Calculated properties

Compound	Symmetry	Case	Method	Remark	Highest zone-center phonon frequency [cm⁻¹]	measured
PdVSi2 (palladium vanadium silicide)	Pmc2_1, #26	-	PET-OMat-S (machine-learned potential)	without LO-TO splitting	407	-
T2-phase sodium metaniobate	-	-	GGA-PBEsol	without LO-TO splitting	871	-
Ba2ScTaO6 (barium scandium tantalum oxide)	P4/mmm, #123	-	GGA-PBEsol	without LO-TO splitting	750	-
Cu-Zn-Al-Bi compound CuZnAlBi2	Pmmm, #47	-	PBE+D3(BJ)	without LO-TO splitting	241	-
cubic perovskite potassium trifluoronickelate	-	(001) plane strained biaxially by -0.75%	GGA-PBE	not the ground state; without LO-TO splitting	395	unstrained KNiF3 (Pm-3m): highest zone-centre phonon 447.5 cm⁻¹ (infrared reflectivity fit)
CsCl-type rubidium chloride	-	(111) plane strained biaxially by +2%	GGA-PBE	without LO-TO splitting	95	RbCl (Fm-3m): highest zone-centre phonon 118 cm⁻¹ (film, far-infrared transmission)
alpha-Ti	P63/mmc	+1.6% biaxial strain in the (0001) plane	MEAM (force field)	without LO-TO splitting	255	-
Cu-Co-Pt-Ni compound Cu4CoPtNi2	P4mm, #99	-	PET-OMat-S (machine-learned potential)	without LO-TO splitting	262	-